First-principles data

At the vdW-DF-cx level, cubic ordered Si0.5Sn0.5 in Fm-3m shows a volume of 22.1 Å³/atom. At the PBE+D3(BJ) level, antifluorite Rb2Se in Fm-3m (+2.4% biaxial strain parallel to (110), zero out-of-plane strain) shows an energy relative to the unstrained cell of 5.125 meV/atom and a mean in-plane stress, positive in tension of 0.754 GPa. According to PBE+D3(BJ), trigonal ordered WS1.5Se0.5 in P-3m1 ((0001) in-plane biaxial strain of -1.2%) has a lowest optical phonon at the zone centre (negative if imaginary) of 19.81 cm⁻¹. According to PBEsol, tetragonal Ba1 O4 Rh1 Sr1 in I4mm ((001) in-plane biaxial strain of +1.2%) (remark: doubtful) has a density of states within about 0.2 eV of the Fermi level of 0.605 states/eV per atom, a spin polarisation near the Fermi level of -29.11 % and a largest spin moment on one atom of 0.487 μB. At the PBEsol level, Ga4PAs3 in Amm2 (on the lattice of Al4PAs3) shows an elastic Debye temperature of 352.6 K. At the PBEsol level, TiHfCN in P3m1 shows a resistivity times mean free path, ρλ (in the basal plane) of 14.23 10⁻¹⁶ Ω m² and a resistivity times mean free path, ρλ (along c) of 8.069 10⁻¹⁶ Ω m². According to PBE, Ta2WSi3C6 in P3m1 has a volume of 12.2 Å³/atom. At the PET-OMat-S (machine-learned potential) level, Ga5AlAs6 in P3m1 shows an energy of formation of -0.36 eV/atom. At the PBE level, rhombohedral B1 In1 N1 P1 in R3m shows a volume of 14.2 Å³/atom. According to PET-OMat-S (machine-learned potential), orthorhombic Co2 Pd1 Pt1 in Pmmm (remark: without LO-TO splitting) has a top optical phonon of 213 cm-1. At the GFN1-xTB (tight binding) level, rhombohedral Co3 Pd1 Si4 in R3 (under 4 GPa) shows a volume of 12.0 Å³/atom. At the r²SCAN level, clinopyroxene CoGeO3 (FM) shows a largest spin moment on one atom of 2.703 μB. In the lab, CoGeO3 (C2/c) shows an ordered moment of 2.86 μB (single crystal, for Co, 3 K, single-crystal neutron diffraction). At the PET-OMat-S (machine-learned potential) level, Al2Cu in P-3m1 (+3% biaxial strain in the (11-20) plane) shows a lowest optical phonon at the zone centre (negative if imaginary) of 134.7 cm⁻¹. At the PBEsol level, cubic Mg1 O1 P4 Sc4 in P-43m shows a volume of 18.5 Å³/atom. According to r²SCAN, orthorhombic Hf3 N4 Nb1 in Cmmm has a density of states within about 0.2 eV of the Fermi level of 0.346 states/eV per atom. According to LDA (VWN), monoclinic C1 N2 Ti2 V1 in C2/m (Immm ordering) has a density of states within about 0.4 eV of the Fermi level of 0.453 states/eV per atom. At the PET-OMat-S (machine-learned potential) level, InAs in P63/mmc shows an energy of formation of 0.00 eV/atom. Experimentally, InAs (F-43m) has a formation enthalpy of -58.6 kJ/mol (298 K). At the PBE level, tetragonal Ag1 Co2 Ni1 in P4/mmm shows a density of states within about 0.2 eV of the Fermi level of 1.408 states/eV per atom, a spin polarisation near the Fermi level of -79.52 %, a largest spin moment on one atom of 1.787 μB, a Drude plasma energy (mean over directions) of 6.215 eV, a Drude plasma energy (in the basal plane) of 6.082 eV and a Drude plasma energy (along c) of 6.472 eV. According to PBEsol, MgGeN2 in P3m1 (+4.5% shear strain between [1-100] and [0001]) has a lowest optical phonon at the zone centre (negative if imaginary) of 150.9 cm⁻¹. According to PBE, monoclinic ordered GaP0.5As0.5 in Pm ((010) in-plane biaxial strain of +1.2%) has a mean electron mass of 0.04 m_e. At the r²SCAN level, α-Ta shows a volume of 18.1 Å³/atom. As measured, it has a volume of 18.01 Å³/atom (diffraction). According to PBEsol, hexagonal Cr1 N3 Ta2 in P-62m (under 9 GPa) has a change in volume of -2.619 %. At the PBE level, 21R-SiC ((0001) in-plane biaxial strain of +0.8%) shows a hole mass (harmonic mean over directions) of 0.609 m_e, an energy relative to the unstrained cell of 2.337 meV/atom and a mean in-plane stress, positive in tension of 4.473 GPa. Experiment gives unstrained SiC (α, P63mc) a hole mass of 1 m_e (weighted average). At the PBE level, orthorhombic Al2 In1 N3 in Immm (constrained to the GaAl2N3 lattice) shows a hole mass (harmonic mean over directions) of 0.690 m_e.